Simulation summary

Hf$_{2}$ZrS$_{4}$TeSe [Cm, no. 8] by vdW-DF-C09 => atomic volume 23.9 Å3/atom
AgLi [R$\bar{3}$m, no. 166] by DFT (LDA) => atomic volume 14.2 Å3/atom; vs experiment: AgLi (Pm-3m): volume = 15.90 Å³/atom (diffraction)
WSBr [F$\bar{4}$3m, no. 216] by DFT-PBE => atomic volume 21.2 Å3/atom
β-InSe by r2SCAN+D3(BJ)-ATM => atomic volume 29.9 Å3/atom
SrCu$_{2}$O$_{3}$ [Pmmn, no. 59] by DFT-PBEsol => atomic volume 13.1 Å3/atom
AlH3 [R-3c] by DFT-PBE => atomic volume 8.6 Å3/atom; vs experiment: AlH3 (Pnnm): volume = 9.52 Å³/atom (293 K, diffraction)
Cd2SnGeO6 [R3] by DFT-PBEsol => atomic volume 11.4 Å3/atom
ZrTi$_{3}$S$_{7}$O [Cm, no. 8] by DFT-PBEsol => atomic volume 19.7 Å3/atom
Nb$_{3}$WS$_{3}$Se$_{4}$Te [Cm, no. 8] by r2SCAN+D3(BJ) => atomic volume 21.5 Å3/atom
Ta2Fe2BiSb [P-4m2] by MACE-MPA-0 (machine-learned potential) => atomic volume 17.5 Å3/atom
ZnCu$_{2}$O$_{3}$ [Pmmn, no. 59] by DFT-PBE => atomic volume 10.8 Å3/atom
SnGeS$_{3}$Se [C2/m, no. 12] by DFT (LDA) => atomic volume 21.3 Å3/atom
MgZnO$_{2}$ [Pmn2$_{1}$, no. 31] by DFT-PBEsol => atomic volume 11.9 Å3/atom
NiPt$_{7}$GeSi$_{7}$ [Pm, no. 6] by PET-OMat-S (machine-learned potential) => atomic volume 15.1 Å3/atom
bcc Au by PET-OMAD-S (machine-learned potential) => atomic volume 17.0 Å3/atom; vs experiment: Au (Fm-3m): volume = 16.88 Å³/atom (293 K, diffraction)
MgCdSTe [Pmm2, no. 25] by DFT-PBEsol => atomic volume 28.3 Å3/atom